Simulation summary

crystal, symmetry, system, method, calculated Eg^dir [eV], experiment
hexagonal Li3Sb(0001) surface, "P6_3/mmc, No. 194", 4.2 Å thick film, PBE0@PBE, 2.400, "Li3Sb (Fm-3m): smallest direct gap 3.1 eV (film, optical)"
β-PtI2(001) surface, -, 13.4 Å thick film, HSE06@PBE, 1.362, -
monoclinic BiSbSeTe2, "Pm, No. 6", "atomically thin sheet, layer count 1", DFT-HSE06, 1.474, -
BaLiTeF, P4/nmm, "(100) surface, 4.5 Å film", rSCAN, 2.565, -
2H-SnS2, "P-3m1, No. 164", "atomically thin sheet, 4-layer slab", HSE03, 2.325, "bulk SnS2 (CdI2 type (C6), P-3m1): smallest direct gap 2.88 eV (direct transition, optical absorption)"
tetragonal CdTeMoO6, "P-42_1m, No. 113", "atomically thin sheet, layer count 1", r2SCAN+D3(BJ)-ATM, 3.715, "bulk CdTeMoO6 (tetragonal, P-421m): band gap 3.59 eV"
CuPt-ordered InP0.5As0.5(11-20) surface, -, 4.2 Å thick film, SCAN, 1.986, -
orthorhombic Ge2Si(001) surface, "Cmcm, No. 63", H-terminated 9.9 Å slab, HSE06@PBE, 1.063, -
4H-ZnS, -, -, HSE06@PBE, 3.213, band gap 3.85 eV (4H)
tetragonal BaSnF4, -, -, HSE06@PBE, 4.489, -
beta-MgCl2, -, "atomically thin sheet, 3-layer slab", rSCAN, 6.544, bulk MgCl2 (R-3m): band gap 9.2 eV
monoclinic InGa5Te6, "Cm, No. 8", -, r2SCAN+D3(BJ), 0.962, -